## ZnHgSeTe [P3m1], +3% biaxial strain in the (001) plane
PBEsol results
calculated band gap: 0.00 eV

## AgCu [Amm2]
PBEsol+D3(BJ) results
calculated band gap: 0.00 eV

## chalcopyrite CdGeAs2
HSE06 results
calculated band gap: 0.45 eV
lab value: band gap 0.53 eV

## SrHg2Si2 [I4/mmm]
LAK results
calculated band gap: 0.00 eV